Computed values

With DFT-r2SCAN, we obtain for Ti2ZrVGe2 [P-4m2] (-1.5% biaxial strain in the (001) plane) a density of states within about 0.2 eV of the Fermi energy of 0.824 states/eV per atom.
With mTASK, we obtain for Fe2CoPtNi2 [P4mm] (-1.6% biaxial strain in the (110) plane) a density of states within about 0.2 eV of the Fermi energy of 0.762 states/eV per atom, a DOS spin polarization near EF of -66.40 % and a highest spin magnetic moment among all atomic sites of 3.223 μ_B.
Calculations on Mn3Co [Pm-3m] with DFT-r2SCAN (remark: doubtful) yield a bulk modulus B0 of 308 GPa.
Calculations on BaHfS3 [R-3c] with r²SCAN+D3(BJ)-ATM (remark: doubtful) yield a hole effective mass mh* harmonically averaged over directions of 0.359 m0.
Calculations on Na4H2O2BrCl [Pm] (-1% uniaxial strain along [010]) with DFT-HSE06 yield a computed smallest direct gap of 4.828 eV, an E_strain of 0.299 meV/atom and a uniaxial tensile stress (negative in compression) of -0.604 GPa.
With DFT-PBEsol, we obtain for Ge2STe [Cm] a cell volume per atom of 22.8 Å3/atom.
With DFT-PBEsol, we obtain for magnesium selenate [I-4] (-1.5% biaxial strain in the (001) plane) (remark: without LO-TO splitting) an ω_max(Γ) of 884 cm⁻¹.
With PET-MAD-S 1.6 (machine-learned potential), we obtain for CsTlTiF6 [P312] a cell volume per atom of 22.2 Å3/atom.
Calculations on La2Al2Te [R-3m] with DFT-HSE06 (remark: without LO-TO splitting) yield an ω_max(Γ) of 385 cm⁻¹.
With MACE-MPA-0 (machine-learned potential), we obtain for CaHfSb2 [R3m] a cell volume per atom of 28.5 Å3/atom.
Calculations on Pd2B [Pnnm] (-3.6% biaxial strain in the (100) plane) with DFT-HSE06 yield a cell volume per atom of 12.2 Å3/atom. When unstrained Pd2B (Pnnm) is measured, the volume is 12.47 Å³/atom (diffraction).
With DFT-r2SCAN, we obtain for Na2InRhCl6 [R3] (remark: without LO-TO splitting) an ω_max(Γ) of 257 cm⁻¹.
With DFT-HSE06, we obtain for ScCu4Zn [F-43m] a bulk modulus B0 of 111 GPa.
Calculations on ordered AlP0.5Sb0.5 [R3m] (+2.25% uniaxial strain along [0001]) with vdW-DF2 yield an E_strain of 4.359 meV/atom and a uniaxial tensile stress (negative in compression) of 2.366 GPa.
With DFT-HSE06, we obtain for Ga2AlN2P [Imm2] a computed smallest direct gap of 1.182 eV.
Calculations on SnGeTe [P4/nmm] with AM05 yield a density of states within about 0.2 eV of the Fermi energy of 0.418 states/eV per atom.